DFT results

1. C18H8N4Te2 [C2/m, No. 12], -1% biaxial strain in the (001) plane: rVV10 electronic density of states near the Fermi level (within about 0.4 eV) 0.160 states/eV per atom, ΔE vs. the undeformed cell 0.341 meV per atom, ⟨σ∥⟩ (tension positive) -0.501 GPa
2. CaPt3B [P4mm, No. 99]: DFT-PBEsol electronic density of states near the Fermi level (within about 0.2 eV) 0.335 states/eV per atom, modulus of rigidity (Hill average) 38.74 GPa, VRH-averaged elastic modulus E 108.4 GPa, elastic constant C11 249.2 GPa, elastic constant C12 145.3 GPa, elastic constant C13 144.0 GPa
3. YMn2Ga2 [I4/mmm]: MACE-MPA-0 (machine-learned potential) (remark: not the ground state) ΔEf -0.34 eV/atom
4. Nb2Re2S5Te3 [P3m1]: HSE06+D3(BJ) electronic density of states near the Fermi level (within about 0.4 eV) 0.566 states/eV per atom
5. In5N2As2Sb [R3m, No. 160], +2% uniaxial strain along [0001]: DFT-r2SCAN a-axis lattice constant 4.013 Å, cell parameter along the c axis 52.24 Å, mass density 5.974 g cm⁻³, mean nearest-neighbour distance 2.389 Å, minimum first-shell distance around Sb 2.768 Å, first-shell Sb bond distance (max.) 2.878 Å
6. VMoCl6 [R-3, No. 148]: DFT-PBEsol magnetization M 0.62 Bohr magnetons per atom
7. ZrScAg8 [C2/m, No. 12]: PET-MAD-S 1.6 (machine-learned potential) incompressibility 92 GPa
8. AsSe [P21/c, No. 14], -1% uniaxial strain along [010]: rev-vdW-DF2 volume per atom 25.9 Å3/atom [observed: unstrained AsSe (P21/c): volume 26.68 Å³/atom (diffraction)]